DFT results

Pt2Pd3Ni3 (space group Pmmm) by r²SCAN (remark: doubtful) → mean atomic volume 13.6 Å^3/atom
Zr3TiSe8 (space group Cmmm), +3% uniaxial strain along [010] by HSE → mean atomic volume 26.0 Å^3/atom
AgCu3 (space group C2/m), +1.2% biaxial strain in the (001) plane by r²SCAN → mean atomic volume 13.1 Å^3/atom
triclinic C6H22Br4N2Sn (space group P-1, no. 2), at 4 GPa by r2SCAN+D3(BJ) → mean atomic volume 9.5 Å^3/atom
triclinic CF5NS2 (space group P-1, no. 2), +1% biaxial strain in the (100) plane by HSE06+D3 → mean atomic volume 15.8 Å^3/atom; vs experiment: unstrained CF5NS2 (P-1): volume 15.72 Å³/atom (diffraction)
orthorhombic ScAuSn (space group Pnma, no. 62) by OFR2 → mean atomic volume 20.7 Å^3/atom; vs experiment: ScAuSn (F-43m): volume 22.04 Å³/atom (diffraction)
trigonal Cr2TiW2N5 (space group P3m1, no. 156), +2% biaxial strain in the (0001) plane by GGA-PBEsol → mean atomic volume 9.4 Å^3/atom
monoclinic Ca2ScFe3O8 (space group Cm, no. 8) by HSE → mean atomic volume 11.0 Å^3/atom
ZrTi4Ir (space group C2/m), +1.5% biaxial strain in the (001) plane by r²SCAN → mean atomic volume 17.6 Å^3/atom
tetragonal MgRePd6 (space group I4mm, no. 107) by PET-OMat-S (machine-learned potential) → mean atomic volume 15.3 Å^3/atom
α-CTa2 (space group P-3m1, no. 164) by r²SCAN → mean atomic volume 13.8 Å^3/atom; vs experiment: volume 13.77 Å³/atom (293 K, diffraction)
MgSn2O3 (space group P4mm) by rev-vdW-DF2 → mean atomic volume 18.0 Å^3/atom
monoclinic AgSe2O5 (space group C2/c, no. 15), -1.5% biaxial strain in the (001) plane by r2SCAN+D3(BJ) → mean atomic volume 14.7 Å^3/atom
orthorhombic Ca2YPt2PdGa3 (space group Amm2, no. 38), at 3 GPa by PET-MAD-S 1.6 (machine-learned potential) (remark: doubtful: it relaxed to a cell whose proportions differ from the given one's by over 8%) → mean atomic volume 19.1 Å^3/atom
HfTaSe4 (space group P-3m1) by r2SCAN+D3(BJ) → mean atomic volume 23.5 Å^3/atom
orthorhombic ScBiO4 (space group Cmmm, no. 65), at 4 GPa by r²SCAN → mean atomic volume 12.6 Å^3/atom
orthorhombic MnCo4Al2Ga (space group Pmmm, no. 47) by r²SCAN (remark: doubtful) → mean atomic volume 11.6 Å^3/atom
hexagonal Hf3IrHg2Al3 (space group P-62m, no. 189), at 12 GPa by GGA-PBEsol → mean atomic volume 16.9 Å^3/atom
monoclinic PdNiGe2 (space group P2_1/m, no. 11), -3.6% uniaxial strain along [001] by r²SCAN → mean atomic volume 14.6 Å^3/atom
tetragonal CuN3 (space group I4_1/amd, no. 141), at 2 GPa by r2SCAN+rVV10 → mean atomic volume 10.6 Å^3/atom
trigonal Nb2Ti3V4 (space group P-3m1, no. 164), -1% biaxial strain in the (0001) plane by HISS → mean atomic volume 15.3 Å^3/atom
Hf2Pd3Au4 (space group C2/m), +0.8% uniaxial strain along [010] by PET-MAD-S 1.6 (machine-learned potential) → mean atomic volume 16.9 Å^3/atom
tetragonal Zn4SSe2Te (space group I-42m, no. 121) by GGA-PBEsol → mean atomic volume 22.8 Å^3/atom
orthorhombic Cl (space group Cmce, no. 64) by rev-vdW-DF2 → mean atomic volume 25.8 Å^3/atom; vs experiment: volume 27.89 Å³/atom (55 K, diffraction)